DFT results

In experiments on LaAs (Fm-3m), the volume is 28.72 Å³/atom (diffraction). Calculations on rock salt lanthanum arsenide in Fm3̄m with rVV10 yield a volume of 30.3 Å³/atom.
As measured, undoped MgSiP2 (I-42d) has a band gap of 2.2 eV. With DD-RSH-CAM, we obtain for Nb on the Si site (Nb_Si) in chalcopyrite magnesium silicon phosphide in I4̄2d (on 1 of 10 sublattice sites) (remark: doubtful) a computed widest gap near the Fermi level of 1.534 eV.
With BEEF-vdW, we obtain for a (110)-oriented surface of Gd-Ag-Zn compound Gd₂AgZn in P4/mmm (5.1 Å slab) a net moment of 3.69 μB/atom.
With HSE06, we obtain for Mo substituting for Zr (site 2 of 2) in Hf4Zr3N8 in C2/m (1 in 6) a substitution energy of 3.75 eV.